We ran MACE-MPA-0 (machine-learned potential) on NdCrO$_3$ (Pm$\bar{3}$m) (remark: not the ground state) and found that its volume is 12 A^3/atom. As measured, it has a volume of 11.77 Å³/atom (diffraction).

When SnGeSi$_2$Te$_8$ (P3) is calculated with DFT-PBE, the volume is 51 A^3/atom.

When high quartz (SiO$_2$) is calculated with PET-MAD-S 1.6+D3(BJ) (machine-learned potential), the volume is 14 A^3/atom. When it is measured, the volume is 13.23 Å³/atom (diffraction).

We ran Stillinger-Weber (force field) on CdHgZn2S4 (Cm) (-3% biaxial strain in the (100) plane) and found that its volume is 21 A^3/atom.

When MgSiO$_3$ (C2/m) (+3% biaxial strain in the (001) plane) is calculated with rigid-ion Morse (force field), the volume is 11 A^3/atom. As measured, unstrained MgSiO3 (Pbca) has a volume of 10.41 Å³/atom (diffraction).

We ran DFT (LDA) on VSi (Cmmm) and found that its volume is 12 A^3/atom.

When ordered Sn$_{0.25}$Ge$_{0.75}$O$_2$ (Cmmm) (-2.4% uniaxial strain along [010]) is calculated with PET-OMat-S (machine-learned potential), the volume is 10 A^3/atom.

When AsRuO$_3$ (R3m) (-0.8% biaxial strain in the (0001) plane) is calculated with DFT (LDA), the volume is 12 A^3/atom.

When Ba$_2$PCl (R$\bar{3}$m) is calculated with DFT-PBE, the volume is 37 A^3/atom. Experiment gives it a volume of 35.15 Å³/atom (diffraction).

We ran rVV10 on AgCuTcCl6 (R3) and found that its volume is 22 A^3/atom.

We ran PET-OMat-S (machine-learned potential) on hcp Mg (P63/mmc) and found that its volume is 23 A^3/atom. Experimentally, Mg (P63/mmc) has a volume of 23.24 Å³/atom (diffraction).

We ran DFT (LDA) on Tl$_4$VSnF$_{12}$ (P$\bar{3}$m1) and found that its volume is 15 A^3/atom.

When LaRu3Si2 (P6/mmm) (-1.6% biaxial strain in the (0001) plane) is calculated with MACE-MPA-0 (machine-learned potential), the volume is 17 A^3/atom. In experiments on unstrained LaRu3Si2 (P63/m), the volume is 16.55 Å³/atom (diffraction).

When β-CuBr (P63mc) is calculated with PBE+D3(BJ), the volume is 23 A^3/atom. In experiments on it, the volume is 23.77 Å³/atom (diffraction).

We ran DFT-PBEsol on NiB (Cmcm) (-0.75% uniaxial strain along [001]) and found that its volume is 8 A^3/atom. In the lab, unstrained NiB (Cmcm) shows a volume of 8.02 Å³/atom (diffraction).

When RhCo (R$\bar{3}$m) is calculated with revTPSS, the volume is 12 A^3/atom.